Simulation summary

O14 P4 V2 Zn1 (No. 2); PBE0; net magnetization: 0.19 Bohr magnetons per atom
BaFeSiO4 (Pnma); PBE+U; net magnetization: 0.00 Bohr magnetons per atom
Ag5 Eu1 (No. 191), under biaxial strain of +1% in the (0001) plane, other dimensions fixed; PBE; net magnetization: 1.19 Bohr magnetons per atom
Cr1 Mn1 Te2 (No. 51), optimized starting from Pmc2_1; PBE; net magnetization: 1.93 Bohr magnetons per atom
NbTiO4 (P4/mmm), +1.6% uniaxial strain along [001]; LDA; net magnetization: 0.16 Bohr magnetons per atom
MnTc2VO8 (Cmcm); PBE+U; net magnetization: 0.48 Bohr magnetons per atom
Al1 O3 Ru1 (No. 221); PBEsol (remark: not the ground state; doubtful: the run may have ended in a false, metastable or unconverged electronic or spin state); net magnetization: 0.00 Bohr magnetons per atom
Fe3 Mn1 O7 Sn1 (No. 173); PBE+U; net magnetization: 0.00 Bohr magnetons per atom
Co3 Fe4 Ni1 (No. 65), under biaxial strain of -1.5% in the (001) plane; WC; net magnetization: 2.06 Bohr magnetons per atom
Na1 O6 Si2 Ti1 (No. 15), uniaxial strain ε = -1.5% along [100]; PBE; net magnetization: 0.10 Bohr magnetons per atom
ζ-FeZn$_{13}$, under biaxial strain of +2% in the (001) plane; LDA; net magnetization: 0.03 Bohr magnetons per atom
double perovskite La$_{2}$CrFeO$_{6}$ (No. 148), -3% axial strain along [0001] at fixed cross-section; PBE (remark: not the ground state; doubtful); net magnetization: 0.50 Bohr magnetons per atom
CaCu5-type LaCo$_{5}$; LDA; net magnetization: 1.08 Bohr magnetons per atom; vs experimental value: net moment 1.41 μB/atom (at 4.2 K, by magnetisation measurements)
fcc Co; SCAN; net magnetization: 1.82 Bohr magnetons per atom; vs experimental value: saturation moment per atom 1.7 μB (fcc, bulk phase value)
Co1 Mn1 Ni1 Pd1 (No. 25); WC; net magnetization: 1.53 Bohr magnetons per atom
Mn1 Mo1 N2 (No. 187), external pressure of 12 GPa; HSEsol; net magnetization: 0.00 Bohr magnetons per atom
rutile CoF$_{2}$, under biaxial strain of -2.4% in the (001) plane; PBE; net magnetization: 0.00 Bohr magnetons per atom
MoFeSn (P63/mmc); PBE; net magnetization: 0.00 Bohr magnetons per atom
Ag1 Li2 O3 V1 (No. 136); PBE+U; net magnetization: 0.20 Bohr magnetons per atom
PtCrO2 (C2/m), +3.6% uniaxial strain along [001], other dimensions held; PBEsol; net magnetization: 0.00 Bohr magnetons per atom
AgMnF3 (R-3); r2SCAN; net magnetization: 0.00 Bohr magnetons per atom
Heusler MnRu$_{2}$Si; PBEsol (remark: not the ground state); net magnetization: 0.75 Bohr magnetons per atom
VSnS3Se (P21/m), -1.5% uniaxial strain along [001]; PBE+D3(BJ); net magnetization: 0.14 Bohr magnetons per atom
Pt1 S6 Ta1 V1, nanosheet; HSE06; net magnetization: 0.22 Bohr magnetons per atom